{"compound": "Sb2GaP3", "space_group": "P3m1", "method": "PBEsol", "remark": "doubtful: it relaxed to a cell whose proportions differ from the given one's by over 8%", "volume [Å³ per atom]": 26.9}
{"compound": "AlRu4NbTi2", "space_group": "R-3m", "method": "PET-OMat-S (machine-learned potential)", "elastic constant C44 [GPa]": 119.5}
{"compound": "Nb4Al3C6", "space_group": "P63/mmc", "method": "PBEsol", "formation energy [eV per atom]": -0.39}
{"compound": "TaSTe", "space_group": "P-6m2", "method": "PBE+D3(BJ)", "density of states within about 0.2 eV of the Fermi level [states/eV per atom]": 1.107, "elastic constant C11 [GPa]": 47.84, "elastic constant C12 [GPa]": 64.93, "elastic constant C13 [GPa]": 23.73, "elastic constant C33 [GPa]": 72.09, "elastic constant C44 [GPa]": 16.18}
{"compound": "Pd4S5F3", "space_group": "Imm2", "method": "PBEsol", "remark": "doubtful: it includes the strain energy of another functional's geometry", "formation energy [eV per atom]": -0.34}
{"compound": "Nb2RbO5", "space_group": "Cmmm", "method": "r²SCAN", "density of states within about 0.2 eV of the Fermi level [states/eV per atom]": 0.214}
{"compound": "ReCaBa2S6", "space_group": "I4/m", "system": "-3% uniaxial deformation along [001], cell otherwise fixed", "method": "rev-vdW-DF2", "calculated band gap [eV]": 0.00}
{"compound": "TiHfGe2", "space_group": "Pmma", "system": "+2% isotropic strain within the (001) plane", "method": "PBEsol", "density of states within about 0.2 eV of the Fermi level [states/eV per atom]": 0.494, "energy relative to the unstrained cell [meV/atom]": 8.289, "mean in-plane stress, positive in tension [GPa]": 3.836}
{"compound": "AgYGe", "space_group": "P-62m", "method": "PBEsol", "volume [Å³ per atom]": 19.9}
{"compound": "Cr2CoO4", "space_group": "F-43m", "system": "-2.25% isotropic strain within the (111) plane", "method": "r²SCAN", "volume [Å³ per atom]": 10.1, "expt.": "unstrained Cr2CoO4 (Fd-3m): volume 10.34 Å³/atom (diffraction)"}
{"compound": "Ge3Si13", "space_group": "Cm", "system": "+2% uniaxial strain along [100]", "method": "GFN1-xTB (tight binding)", "volume [Å³ per atom]": 22.6}
{"compound": "Ti2BiLiO6", "space_group": "P4/mmm", "method": "HSE03", "calculated smallest direct gap [eV]": 3.580}